Computed values

formula  space group  system  method  volume [Å³ per atom]  measured
rhombohedral Al4IrNiRu2  R-3m  -  DFT-PBEsol  12.9  -
TiCu  R-3m  -  DFT-PBEsol  13.8  TiCu (P4/mmm): volume 14.08 Å³/atom (diffraction)
hexagonal MgSeSnTe  P-6m2  -  DFT (LDA)  34.6  -
orthorhombic BCrFe  Fmmm  -  DFT-PBE  9.0  -
tetragonal ordered Ge0.5Si2.5N4  I-4  +3% biaxial strain in the (110) plane  DFT-PBE  10.5  -
orthorhombic calcium titanium trioxide  Imma  -  DFT-PBE  11.5  CaTiO3 (Pnma): volume 11.18 Å³/atom (diffraction)
hcp aluminium  P6_3/mmc  -2.4% biaxial strain in the (0001) plane  SevenNet-l3i5 (machine-learned potential)  16.2  unstrained Al (Fm-3m): volume 16.41 Å³/atom (diffraction)
monoclinic Cu7NaO4  C2/m  -  DFT-PBEsol  13.3  -
tetragonal Al5Rh2Ru3  P4/mmm  -  SevenNet-0 (machine-learned potential)  13.6  -
K2AuPCl6  Fm-3m  -  DFT-PBEsol  24.8  -
CuPt-ordered Ga0.5Al0.5As  R3m  -  DFT (LDA)  22.3  -
orthorhombic stannous selenide  Pnma  +2.4% biaxial strain in the (100) plane  rev-vdW-DF2  28.4  unstrained SnSe (Fm-3m): volume 27.27 Å³/atom (diffraction)
rhombohedral ordered In0.5Al0.5P0.75As0.25  R3m  -  DFT-PBE  24.2  -
vacancy-ordered double perovskite cesium hexaiodohafnate  -  -  DFT-PBEsol  42.5  volume 43.46 Å³/atom (diffraction)
cubic Ba2O6SbTa  Fm-3m  at 2.5 GPa  DFT (LDA)  14.6  -
orthorhombic ordered AuGa0.5Al1.5  Pmmm  -  DFT-PBE  19.4  -
rock-salt calcium monotelluride  -  -  DFT-PBEsol  31.0  volume 31.93 Å³/atom (diffraction)
wurtzite aluminium arsenide  P6_3mc  -  PBE+D3(BJ)  22.8  AlAs (F-43m): volume 22.67 Å³/atom (diffraction)
monoclinic CoFe2Mn  P2/m  +2% biaxial strain in the (001) plane  MEAM (force field)  11.9  -
Y6AlGaN8  C2/m  -  DFT-PBE  13.3  -
gold  -  -  EAM (force field)  17.0  volume 16.88 Å³/atom (293 K, diffraction)
orthorhombic BaHf2O6Sn  Amm2  +1% uniaxial strain along [100]  MACE-MPA-0+D3(BJ) (machine-learned potential)  14.6  -
rhombohedral Ag6YZr  R-3m  -  SevenNet-l3i5 (machine-learned potential)  19.9  -
orthorhombic Co3NiSi8  Cmmm  -1% uniaxial strain along [100]  GFN1-xTB (tight binding)  13.9  -